Computed values

With r2SCAN meta-GGA, we obtain for tetragonal InTiNbO<sub>6</sub> (space group P4<sub>2</sub>nm) a calculated band gap E<sub>g</sub> of 2.54 eV.

Calculations on monoclinic CaNCl (space group C2/m) with r2SCAN meta-GGA yield a magnetization M of 0.00 μB per atom.

With r2SCAN meta-GGA, we obtain for cubic LiMgGe (space group F-43m) an enthalpy of formation of -0.21 eV/atom.

With r²SCAN+rVV10, from the Fermi surface, we obtain for YTl3O (space group P4/nmm) an average plasma frequency of 4.63 eV.

With a calculation of effective masses (r²SCAN on HSE06's structure, without spin-orbit coupling), we obtain for rhombohedral Ba<sub>7</sub>HfSn<sub>6</sub>O<sub>21</sub> (space group R-3m) a magnitude of the exchange splitting of the valence band edge of 0.00 eV.

With DFT (PBEsol), we obtain for lanarkite-type Pb<sub>2</sub>MoO<sub>5</sub> a mass per unit volume of 7.10 g/cm³. Experimentally, Pb2MoO5 (C2/m) has a density of 7.1 g/cm³ (single crystal).

With r2SCAN meta-GGA, we obtain for triclinic ReCo<sub>2</sub>Al<sub>3</sub>Ge<sub>2</sub> (space group P-1) a mean atomic volume of 13.8 Å^3/atom.

With HSE06 hybrid DFT, we obtain for Rb3AuGe4 (space group Pmmn) a calculated band gap E<sub>g</sub> of 1.37 eV.

Calculations on hexagonal Sc<sub>3</sub>AuBe<sub>3</sub>Si<sub>2</sub> (space group P-62m) with DFT (PBEsol) yield an electron-phonon resistivity at 300 K along the direction of highest conductivity of 11.29 μΩ cm, a ratio of the resistivity along the least conductive direction to that along the most conductive of 2.06, an electron-phonon resistivity at 77 K in the Ziman approximation of 1.52 μΩ cm, a temperature coefficient of the phonon-limited resistivity at 300 K of 0.43 % per K, a Drude transport lifetime τ<sub>tr</sub> at T = 300 K of 36.7 fs and an unscreened plasma energy ħω_p calculated with the PBEsol functional of 2.78 eV.

With r2SCAN meta-GGA, we obtain for calcite-type ScBO<sub>3</sub> (space group R-3c) a mean atomic volume of 10.0 Å^3/atom. In the lab, it shows a volume of 9.93 Å³/atom (diffraction).

Calculations on monoclinic MgWO<sub>4</sub> with r2SCAN meta-GGA yield an electron band mass of 2.85 mₑ.

Calculations on monoclinic Sr<sub>2</sub>ThMn<sub>2</sub>As<sub>4</sub> (space group C2/m) with r²SCAN, averaged at 300 K yield an average effective mass of holes of 0.52 mₑ.